We ran r²SCAN+D3(BJ)-ATM on the lithium niobium oxide Li<sub>3</sub>NbO<sub>4</sub> [I4/mmm, No. 139] (-1.5% isotropic strain within the (110) plane) and found that its volume is 8.6 Å³/atom. Experiment gives unstrained Li3NbO4 (C2/m) a volume of 9.48 Å³/atom (300 K, diffraction). We ran mBEEF on L12 TaCo3 [Pm-3m] (+0.8% biaxial strain in the (111) plane) and found that its volume is 11.5 Å³/atom. As measured, unstrained TaCo3 (Pm-3m) has a volume of 12.36 Å³/atom (diffraction). When the tantalum germanide TaGe [I4<sub>1</sub>md, No. 109] is calculated with PET-OMat-S (machine-learned potential), the volume is 18.1 Å³/atom. When zincblende HgSe (-1% isotropic strain within the (110) plane) is calculated with TPSSh, the volume is 29.9 Å³/atom. When unstrained HgSe (F-43m) is measured, the volume is 28.07 Å³/atom (diffraction). When BaCdIn<sub>3</sub> intermetallic [I4mm, No. 107] is calculated with HSE06, the volume is 29.6 Å³/atom. We ran HSE06 on CsMgSbBr<sub>6</sub> [P312, No. 149] (at 6 GPa) and found that its volume is 30.6 Å³/atom. When PdSi<sub>2</sub>P<sub>3</sub> [Imm2, No. 44] is calculated with r2SCAN, the volume is 18.3 Å³/atom. When the beryllium mercury zinc telluride BeHg<sub>2</sub>Zn<sub>2</sub>Te<sub>5</sub> [R3m, No. 160] is calculated with PET-MAD-S 1.6 (machine-learned potential), the volume is 30.0 Å³/atom. When the hafnium ruthenium iron silicide HfRuFeSi [Imm2, No. 44] is calculated with r²SCAN+rVV10, the volume is 13.5 Å³/atom. When the manganese telluride Mn<sub>3</sub>Te<sub>4</sub> [R-3m, No. 166] is calculated with rVV10, the volume is 26.0 Å³/atom. When the zinc tin phosphide ZnSnP<sub>2</sub> [P-4m2, No. 115] (+2% isotropic strain within the (001) plane) is calculated with MS2, the volume is 22.9 Å³/atom. We ran r²SCAN+D3(BJ) on the magnesium tin chloride MgSnCl<sub>6</sub> [R-3, No. 148] and found that its volume is 23.2 Å³/atom. We ran PBEsol+D3 on the lithium selenide Li<sub>2</sub>Se [Fdd2, No. 43] and found that its volume is 16.4 Å³/atom. When Li2Se (Fm-3m) is measured, the volume is 18.05 Å³/atom (diffraction). When MnMoN2 [P63/mmc] is calculated with PBEsol (remark: not the ground state), the volume is 9.1 Å³/atom. When ScBrI<sub>2</sub> [C2/m, No. 12] (at 1.5 GPa) is calculated with MACE-MPA-0+D3(BJ) (machine-learned potential), the volume is 32.3 Å³/atom. We ran GAM on Cu6InSn [Fm-3m] and found that its volume is 15.0 Å³/atom. When ordered FeSn<sub>0.5</sub>Ge<sub>0.5</sub> [Fm-3m, No. 225] is calculated with PBEsol, the volume is 13.2 Å³/atom. When Gd<sub>4</sub>Pd<sub>3</sub>PtBi<sub>4</sub> intermetallic [P-43m, No. 215] is calculated with r2SCAN, the volume is 25.4 Å³/atom. We ran r2SCAN on Ni<sub>5</sub>SiAs [P4/mmm, No. 123] (under uniaxial strain of +0.5% in the [001] direction) and found that its volume is 11.6 Å³/atom. We ran r²SCAN+SOC on Ti2TaMoNb2C6 [C2] and found that its volume is 10.7 Å³/atom. When ZrVI6 [P-31m] (at 4 GPa) is calculated with PET-OMat-S+D3(BJ) (machine-learned potential) (remark: not the ground state), the volume is 30.0 Å³/atom. When sphalerite ZnTe is calculated with optB88-vdW, the volume is 29.1 Å³/atom. Measurements on ZnTe (F-43m) find a volume of 28.22 Å³/atom (diffraction). When ordered Ba<sub>3</sub>In<sub>0.5</sub>Ga<sub>0.5</sub>O<sub>5</sub> [I-42m, No. 121] is calculated with MACE-MPA-0 (machine-learned potential), the volume is 18.7 Å³/atom. When Ta3Nb2Au [P4/mmm] is calculated with PBEsol, the volume is 17.5 Å³/atom. We ran PET-OMat-S (machine-learned potential) on In<sub>5</sub>N<sub>4</sub>P [R3m, No. 160] (under uniaxial strain of -2.25% in the [0001] direction) and found that its volume is 17.7 Å³/atom. When ordered BeSn<sub>0.5</sub>Ge<sub>0.5</sub>BiAs [C2, No. 5] is calculated with PBEsol, the volume is 24.7 Å³/atom. We ran PBEsol on CdHg3S4 [P-43m] and found that its volume is 25.2 Å³/atom. We ran r²SCAN+D3(BJ) on W<sub>4</sub>Nb<sub>3</sub>Mo intermetallic [Cm, No. 8] (-0.75% isotropic strain within the (001) plane) and found that its volume is 16.2 Å³/atom. When Sc<sub>2</sub>TaAsO<sub>8</sub> [Cmmm, No. 65] is calculated with AM05, the volume is 11.2 Å³/atom. When ordered Mg<sub>0.5</sub>Zn<sub>0.5</sub>S<sub>0.75</sub>Se<sub>0.25</sub> [P3m1, No. 156] (under uniaxial strain of +1% in the [11-20] direction) is calculated with PBEsol, the volume is 21.8 Å³/atom. When SrMgGa<sub>2</sub> intermetallic [Fm-3m, No. 225] is calculated with r2SCAN, the volume is 23.5 Å³/atom. When Al5C3N [P63mc] (+1% biaxial strain in the (0001) plane) is calculated with LDA, the volume is 11.3 Å³/atom. As measured, unstrained Al5C3N (P63mc) has a volume of 11.22 Å³/atom (diffraction).